Calculated properties

[PBEsol] SbB2P3 in P3m1, on the lattice of GaB2P3: density of states within about 0.2 eV of the Fermi level = 0.340 states/eV per atom
[PBE] inverse perovskite Sc₃InN, (001) biaxial strain, ε = -4.5%: density of states within about 0.2 eV of the Fermi level = 0.440 states/eV per atom, energy relative to the unstrained cell = 62.13 meV/atom, mean in-plane stress, positive in tension = -13.66 GPa
[PW91] ZrVW in Imma, (001) biaxial strain, ε = -1.5%: density of states within about 0.2 eV of the Fermi level = 1.133 states/eV per atom
[LDA] Ni₂CuSn in F4̄3m, at 6 GPa: density of states within about 0.2 eV of the Fermi level = 0.545 states/eV per atom, mean Fermi velocity = 6.258 10⁵ m/s
[r2SCAN] TiTaW₂N₄ in P3m1: density of states within about 0.2 eV of the Fermi level = 0.473 states/eV per atom
[LDA] K₄ZnCSe in R3m (remark: doubtful): density of states within about 0.2 eV of the Fermi level = 0.101 states/eV per atom
[r2SCAN] Ag₃Cu₃Sn₂ in Pmm2, (001) biaxial strain, ε = +1.5%: density of states within about 0.2 eV of the Fermi level = 0.237 states/eV per atom
[PBE] MnFe₂Pt in P6̄m2 (remark: doubtful): density of states within about 0.2 eV of the Fermi level = 1.195 states/eV per atom, mean Fermi velocity = 2.750 10⁵ m/s, spin polarisation near the Fermi level = -13.45 %, largest spin moment on one atom = 2.119 μB, Drude plasma energy (mean over directions) = 5.250 eV, Drude plasma energy (in the basal plane) = 5.838 eV
[LDA] MoN in P6₃/mmc, (0001) biaxial strain, ε = +1.6%: density of states within about 0.2 eV of the Fermi level = 0.413 states/eV per atom
[r2SCAN] HfW₂Si₆ in C2/m: density of states within about 0.2 eV of the Fermi level = 0.201 states/eV per atom
[SCAN] TiIrCo2Si4 in Pm, at 12 GPa: density of states within about 0.2 eV of the Fermi level = 0.613 states/eV per atom
[RPBE] LiAg₂H₆ in P321: density of states within about 0.2 eV of the Fermi level = 0.116 states/eV per atom
[PBE] Fe₂CoPd in R3m, lattice parameters set to Fe₂CoNi values: density of states within about 0.2 eV of the Fermi level = 1.260 states/eV per atom, mean Fermi velocity = 2.198 10⁵ m/s, spin polarisation near the Fermi level = -37.36 %, largest spin moment on one atom = 2.603 μB
[revPBE] Mn₂PtPd in P4/mmm (remark: not the ground state): density of states within about 0.2 eV of the Fermi level = 0.517 states/eV per atom, mean Fermi velocity = 6.091 10⁵ m/s, spin polarisation near the Fermi level = -36.15 %, largest spin moment on one atom = 3.928 μB; vs measured: ordered moment = 4.093 μB (L1_0 (CuAu-I type), Pt/Pd disordered, for Mn, 296 K, neutron powder diffraction)
[PBE+D2] ScNiO3 in P4mm, at 1.5 GPa: density of states within about 0.2 eV of the Fermi level = 0.285 states/eV per atom
[PBE] Co₂ZrSi₂ in I4/mmm, under +0.75% shear between [100] and [001]: density of states within about 0.2 eV of the Fermi level = 0.524 states/eV per atom, energy relative to the unstrained cell = 0.277 meV/atom, shear stress = 0.880 GPa
[PBE+D3(BJ)] PbCdSe2 in P-6m2 (remark: doubtful): density of states within about 0.2 eV of the Fermi level = 0.038 states/eV per atom
[LDA] K₂TaBiS₆ in P4/mmm, lattice parameters set to K₂TaNbS₆ values (remark: doubtful): density of states within about 0.2 eV of the Fermi level = 0.443 states/eV per atom
[PBEsol] Ta in Fm-3m: density of states within about 0.2 eV of the Fermi level = 1.203 states/eV per atom, mean Fermi velocity = 5.708 10⁵ m/s
[PW91] CaF2-type CoSi₂, (001)-plane biaxial strain: +2.4%, cell clamped out of plane: density of states within about 0.2 eV of the Fermi level = 0.376 states/eV per atom, mean Fermi velocity = 6.987 10⁵ m/s, energy relative to the unstrained cell = 16.00 meV/atom
[PBE] Co3PtSi4 in R3, +2% uniaxial strain along [0001], other dimensions held: density of states within about 0.2 eV of the Fermi level = 0.449 states/eV per atom, uniaxial stress, positive in tension = 6.363 GPa
[r²SCAN+D3(BJ)] TiMoS₄ in P6̄m2 (remark: doubtful): density of states within about 0.2 eV of the Fermi level = 0.150 states/eV per atom
[PBE+U] Hg₂O in Pn3̄m (remark: doubtful): density of states within about 0.2 eV of the Fermi level = 0.340 states/eV per atom
[PBE] CaIn₂ in P6₃/mmc, (101̄0) biaxial strain, ε = +1.5%: density of states within about 0.2 eV of the Fermi level = 0.169 states/eV per atom
[LDA] Li₃Cd in Fm3̄m, -0.75% [111] uniaxial strain (remark: doubtful: the k-mesh, or the interpolation on it, may be too coarse): density of states within about 0.2 eV of the Fermi level = 0.445 states/eV per atom, mean Fermi velocity = 7.756 10⁵ m/s
[LDA] Cr₂CN in P6̄m2: density of states within about 0.2 eV of the Fermi level = 0.486 states/eV per atom
[PBEsol] Sc₂TlPAs₂ in P6̄m2: density of states within about 0.2 eV of the Fermi level = 0.325 states/eV per atom
[PBEsol] BaCrSb₂ in I4/mmm, at 4.5 GPa: density of states within about 0.2 eV of the Fermi level = 0.676 states/eV per atom, largest spin moment on one atom = 2.891 μB
[LDA] Nb₂CSi in R3̄m: density of states within about 0.2 eV of the Fermi level = 0.672 states/eV per atom, mean Fermi velocity = 4.905 10⁵ m/s
[PBEsol] Ti₂NbTa₂C₅ in R3m: density of states within about 0.2 eV of the Fermi level = 0.303 states/eV per atom
[PW91] MoZrN2 in P4/mmm, on the lattice of HfZrN2: density of states within about 0.2 eV of the Fermi level = 0.698 states/eV per atom, mean Fermi velocity = 4.524 10⁵ m/s
[r2SCAN] CrNbS4 in Cmmm: density of states within about 0.2 eV of the Fermi level = 0.344 states/eV per atom, spin polarisation near the Fermi level = 59.20 %, largest spin moment on one atom = 2.685 μB